DFT results

Crystal & Space group & System & Functional & Remark & Result & expt. \\
\hline
As2O5 & Cmmm & - & DFT (PBEsol) & - & atomic volume 11.0 Å³/atom & As2O5 (P212121): volume = 12.07 Å³/atom (diffraction) \\
Lu$_{5}$Co$_{19}$B$_{6}$ & #191 & - & DFT (PBE) & - & a 4.959 Å; unit cell dimension c 16.54 Å & - \\
NiAs-type MgTe & - & (10-10) biaxial strain, ε = -1% & GW (G0W0 from PBE) & - & theoretical energy gap 1.53 eV & unstrained MgTe (zincblende, F-43m): band gap = 3.4 eV (direct, low temperature) \\
GeSi3C3Sn & P3m1 & -0.5% uniaxial strain along [1-100] & DFT (PBEsol) & - & atomic volume 13.9 Å³/atom & - \\
MnFe$_{2}$Co & #12 & -3.6% [100] uniaxial strain, lateral dimensions fixed & MEAM (force field) & - & E$_{strain}$ 16.83 meV/atom; uniaxial stress (tension positive) -13.47 GPa & - \\
VOBr & - & 2D form & DFT (PBEsol) & - & D(E) averaged from about 0.2 eV below to about 0.2 eV above E$_{F}$ 0.792 states/eV per atom; spin polarization around the Fermi energy 99.61 %; largest local magnetic moment (spin contribution) 1.476 μB & - \\
Sc2O3 & R-3c & at 4 GPa & HSE06 hybrid DFT & - & theoretical minimum direct energy gap 6.288 eV & Sc2O3 (Ia-3) at ambient pressure: band gap = 6.0 eV (approximate) \\
FeIr$_{3}$PtNi$_{3}$ & #115 & - & PET-OMat-S (machine-learned potential) & without LO-TO splitting & maximum zone-center phonon frequency (no LO-TO splitting) 249 1/cm & - \\
Hg2InAs & P63/mmc & at 2 GPa & r2SCAN meta-GGA & doubtful & D(E) averaged from about 0.2 eV below to about 0.2 eV above E$_{F}$ 0.208 states/eV per atom & - \\
VMoS$_{3}$Se & #156 & - & rev-vdW-DF2 & - & D(E) averaged from about 0.2 eV below to about 0.2 eV above E$_{F}$ 0.293 states/eV per atom; spin polarization around the Fermi energy -24.33 %; largest local magnetic moment (spin contribution) 0.699 μB & - \\
BaCrNO5 & Cm & - & PBE+U & - & net magnetization 0.38 μB per atom & - \\
CsKAgSbCl$_{6}$ & #216 & - & r2SCAN meta-GGA & - & atomic volume 30.1 Å³/atom & - \\
Fe2PBr & R-3m & - & WC & - & net magnetization 0.49 μB per atom & - \\
WS$_{3}$ & #221 & - & DFT (PBEsol) & - & D(E) averaged from about 0.2 eV below to about 0.2 eV above E$_{F}$ 0.624 states/eV per atom; mean Fermi speed 5.413 10⁵ m/s; Voigt–Reuss–Hill shear modulus 44.18 GPa; Hill-averaged Young's modulus 116.2 GPa; elastic tensor component C$_{11}$ 239.6 GPa; elastic tensor component C$_{12}$ 37.26 GPa & - \\
Ag$_{2}$NiSn & #129 & (001) biaxial strain, ε = -1.5% & DFT (PBEsol) & - & theoretical energy gap 0.00 eV & - \\
alpha-SnSe & #62 & under +2.25% shear between [001] and [100] & DFT (PBE) & - & hole eff. mass (directional harmonic avg.) 0.276 mₑ & unstrained SnSe (orthorhombic, Pnma): hole mass = 0.15 m_e (density-of-states) \\
SnGeSi$_{2}$O$_{8}$ & #65 & (001) biaxial strain, ε = +1.6% & HSE03 & - & theoretical energy gap 3.54 eV & - \\
orthorhombic MnNiGe & Pnma & - & DFT (PBE) & - & maximum first-shell bond length around manganese 3.182 Å & - \\
In$_{2}$AlPSb$_{2}$ & #8 & - & SevenNet-0 (machine-learned potential) & - & atomic volume 30.9 Å³/atom & - \\
tetragonal MoB & - & - & DFT-LDA & - & atomic volume 10.0 Å³/atom & volume = 10.23 Å³/atom (diffraction) \\
C15 TaCo$_{2}$ & #227 & +2.4% uniaxial strain parallel to [001] & CHGNet 0.3.0 (machine-learned potential) & - & atomic volume 12.8 Å³/atom & unstrained TaCo2 (Fd-3m): volume = 12.59 Å³/atom (diffraction) \\
Pt2Si & Fm-3m & - & SevenNet-l3i5 (machine-learned potential) & - & Voigt–Reuss–Hill shear modulus 16.70 GPa; Hill-averaged Young's modulus 48.80 GPa; elastic tensor component C$_{11}$ 217.9 GPa; elastic tensor component C$_{12}$ 203.3 GPa; elastic tensor component C$_{44}$ 28.80 GPa & - \\
CaLa$_{4}$HgSe$_{8}$ & #82 & - & DFT (PBE) & - & heat of formation -1.71 eV atom⁻¹ & - \\
Zr$_{3}$Mo$_{3}$Bi$_{2}$ & #155 & - & r2SCAN meta-GGA & doubtful & D(E) averaged from about 0.2 eV below to about 0.2 eV above E$_{F}$ 0.518 states/eV per atom & - \\
K3PCl6 & Fm-3m & - & r2SCAN meta-GGA & - & heat of formation -1.51 eV atom⁻¹ & - \\
RhIr$_{3}$O$_{8}$ & #65 & - & vdW-DF & - & heat of formation -0.98 eV atom⁻¹ & - \\
Mg2Cd2Te3Se & C2 & -0.5% biaxial strain in the (001) plane & DFT (PBEsol) & - & a 14.13 Å; unit-cell parameter b 6.313 Å; unit cell dimension c 6.383 Å; ρ$_{calc}$ 4.789 g/cm3; nearest-neighbor distance averaged over all atoms 2.674 Å; min. Se–1NN distance 2.575 Å & - \\
ordered Si$_{0.125}$Ge$_{0.875}$ & #215 & (111) biaxial strain, ε = -0.8% & DFT (PBEsol) & - & E$_{strain}$ 1.625 meV/atom; mean in-plane stress σ$_{∥}$ (positive = tensile) -1.440 GPa & - \\
rock-salt YAs & - & -2.25% uniaxial strain parallel to [001] & CHGNet 0.3.0 (machine-learned potential) & - & atomic volume 24.5 Å³/atom & unstrained YAs (Fm-3m): volume = 24.21 Å³/atom (diffraction) \\
GaAlO$_{3}$ & #148 & (10-10) biaxial strain, ε = -1.2% & DFT (PBE) & - & E$_{strain}$ 3.472 meV/atom; mean in-plane stress σ$_{∥}$ (positive = tensile) -4.837 GPa & - \\
ScGeSbS$_{4}$ & #67 & - & PET-OMat-S (machine-learned potential) & - & heat of formation -0.71 eV atom⁻¹ & - \\
Mg$_{2}$FeClBr$_{5}$ & #156 & - & rev-vdW-DF2+U & - & D(E) averaged from about 0.2 eV below to about 0.2 eV above E$_{F}$ 0.297 states/eV per atom; spin polarization around the Fermi energy -100 %; largest local magnetic moment (spin contribution) 3.672 μB & - \\